Crystal; Symmetry; System; measured; Theory; Remark; Calculated band gap [eV]
triclinic SnSi3S4Te4; P1; -; -; HSE06+D3(BJ); -; 1.85
rhombohedral Pt3RuCa2; R-3m; -; -; PBEsol+DMFT; -; 0.00
BeCd2ZnSe4; R3m; on the lattice of BeCd2ZnS4; -; HISS; -; 2.62
monoclinic Mn4S3Se; Cm; on the lattice of Cd4S3Se; -; hybrid DFT (HSE06); -; 1.77
chalcopyrite AlCuTe2; -; -1.6% biaxial strain in the (001) plane; unstrained AlCuTe2 (I-42d): band gap = 2.18 eV (single crystal, 80 K, absorption edge from transmission and reflection); M11; -; 6.55
tetragonal RhRuSr2Si2; P-4m2; -; -; DFT-PBEsol; -; 0.00
tetragonal AlCu2Ti; P4/mmm; -; -; hybrid DFT (HSE06); -; 0.00
rhombohedral In7As6Sb; R3m; -; -; r²SCAN+D3(BJ)-ATM; -; 0.00
tetragonal SnCa3Se4; P4/mmm; -2.4% biaxial strain in the (001) plane; -; AM05; -; 0.29
cubic LaSeCl; F-43m; -; -; DFT (r2SCAN); -; 3.53
In4PAs2Sb; I-4; -; -; hybrid DFT (HSE06); -; 0.45
SnTiSiGeO7; P1; on the lattice of SnHfSiGeO7; -; DFT-PBEsol; -; 1.65
orthorhombic VLiCdO4; Cmcm; at 5 GPa; -; hybrid DFT (HSE06); -; 4.52
CNAS (Ca3Al3Si2NbO14); -; -; -; hybrid DFT (HSE06); -; 5.60
AcInTe2; P21/m; -; -; hybrid DFT (HSE06); -; 1.72
hexagonal Ta3B2S; P63/mmc; -; -; DFT (LDA); -; 0.00
trigonal MoHfSi2C4; P3m1; -2% biaxial strain in the (0001) plane; -; HSE03; -; 0.00
orthorhombic CN; Pnnm; -; -; HISS; -; 6.39
rhombohedral Hg2Pb2Se3Te; R3m; -; -; N12-SX; -; 0.73
B3 AlP; -; -3% biaxial strain in the (111) plane; unstrained AlP (zincblende, F-43m): band gap = 2.41 eV (300 K, indirect); r²SCAN0; -; 2.86
triclinic ScTeSe; P1; -; -; AM05; -; 0.00
rhombohedral ScLuB2O6; R-3; -0.5% uniaxial strain along [0001]; -; hybrid DFT (HSE06); -; 6.60
Ca2CuO2Cl; R-3m; -; -; M06; -; 5.29
tetragonal Pt2TiMg; P4/mmm; -; -; hybrid DFT (HSE06); -; 0.00
tetragonal Al8NiSc2; P4/mmm; -; -; hybrid DFT (HSE06); -; 0.00
orthorhombic SnSrBaS4; Ama2; -; -; DFT-PBEsol; -; 2.45
tetragonal GaInNa2Se4; I-4; at 1.5 GPa; -; DFT (LDA); doubtful: it relaxed to a cell whose proportions differ from the given one's by over 8%; 1.41
monoclinic BiSbV2O8; P2; +4.5% biaxial strain in the (100) plane, other dimensions held; -; hybrid DFT (HSE06); -; 3.68
TaNbBi2; Pmm2; +2% biaxial strain in the (010) plane; -; hybrid DFT (HSE06); -; 0.00
BaNiF6; R-3m; +2% uniaxial strain along [1-100]; -; r²SCAN0; -; 4.94
monoclinic TaYBa2O6; C2/m; -; TaYBa2O6 (Fm-3m): band gap = 4.6 eV (powder, diffuse reflectance); hybrid DFT (HSE06); -; 5.08
monoclinic AlLaSe2; P21/m; -; -; hybrid DFT (HSE06); -; 1.26